We ran HSE06@PBE on orthorhombic MgPbS2 (magnesium lead sulfide) (Pmmn) (+1% [100] uniaxial strain) and found that its theoretical bandgap energy is 1.72 eV.

When orthorhombic intermetallic Fe3Co4Pt (Cmmm) is calculated with DFT-PBEsol, the theoretical bandgap energy is 0.00 eV.

We ran DFT-r2SCAN on Ga3AlNAs3 (Cm) and found that its theoretical bandgap energy is 0.00 eV.

When hexagonal AlCr4GeC2 (P-6m2) is calculated with DFT (LDA), the theoretical bandgap energy is 0.00 eV.

When 2H-GaP is calculated with DFT-HSE06, the theoretical bandgap energy is 1.99 eV. Experimentally, GaP (P63mc) has a band gap of 2.19 eV (nanostructure, film, 10 K, photoluminescence excitation).

When hexagonal HfPt6Si6 (hafnium platinum silicide) (P6/mmm) is calculated with PW91, the theoretical bandgap energy is 0.00 eV.

We ran r2SCAN+rVV10 on AgCrTe2 (R3m) (+1% biaxial strain in the (0001) plane) and found that its theoretical bandgap energy is 0.00 eV.

We ran DFT (LDA) on half-Heusler CoTiSb (-1.2% [110] uniaxial strain) and found that its theoretical bandgap energy is 1.08 eV.

We ran HSEsol on rhombohedral NaYbS2 (sodium ytterbium sulfide) (R-3m) (remark: 4f levels left out) and found that its theoretical bandgap energy is 3.23 eV. When it is measured, the optical gap is 2.7 eV (roughly, at an unstated temperature, by optical absorption).

We ran HSE06@PBE on Ta2O5 (I4/mmm) and found that its theoretical bandgap energy is 3.48 eV. When Ta2O5 (phase not stated) is measured, the band gap is 3.85 eV (crystalline).

When sphalerite (ZnS) (under biaxial strain of -1% in the (001) plane) is calculated with GW (G0W0@PBEsol), the theoretical bandgap energy is 3.34 eV. In experiments on unstrained ZnS (zincblende, F-43m), the band gap is 3.7 eV (300 K).

We ran HSE06@PBE on a sheet of AgInI2 (-0.8% uniaxial strain along a shortest lattice vector) and found that its theoretical bandgap energy is 2.72 eV.